At the DFT (PBE) level, a (0001)-oriented film of TaGe2 (thickness ~11 Å, Al replacing the outermost Ge atoms) shows a density of states N(E) averaged over approximately E_F ± 0.2 eV of 0.556 states/eV per atom.

According to PBE+D3(BJ), rhombohedral ordered Sn0.5Ge0.25Si0.25 (space group R3m) has a calculated E_gap (HOMO-LUMO) of 0.000 eV.

At the PBE+D3(BJ) level, an isolated sheet of rhombohedral GaTe (space group R3m) (3-layer-thick film) shows a cleaving energy of 0.32 J/m2.

When VSeO4 (P21/c) is measured, a = 4.017, b = 9.788, c = 8.001 Å (on the paper's own axes). According to DFT (PBEsol), monoclinic VSeO4 (space group P2_1/c) has a length of lattice vector a of 3.935 Å, a b-axis lattice constant of 9.816 Å, a lattice constant c of 7.967 Å and a lattice angle β of the conventional cell of 99.59 deg.

At the PBE+D3(BJ) level, a (101)-oriented surface of L10 MgIn (13.1 Å slab) (remark: doubtful: it includes the strain energy of another functional's geometry) shows a surface energy per unit area of 0.73 J/m2.

According to r2SCAN meta-GGA, a (100)-oriented surface of orthorhombic In2AlNAs2 (space group Imm2) (7.7 Å slab) has an E_vac − E_CBM of 4.64 eV.

According to PET-MAD-S 1.6 (machine-learned potential), cubic ordered AlSb0.25As0.75 (space group P-43m) has a bulk modulus of 62 GPa.

At the HSE06@PBE level, the neutral O interstitial in monoclinic Ga2AlAs3 (space group Cm) (24-atom supercell under -1.6% (10-10) biaxial strain ({211} of the parent cubic lattice)) shows a calculated width of the largest electronic gap close to E_F of 1.347 eV and a calculated E_gap (HOMO-LUMO) of 1.347 eV.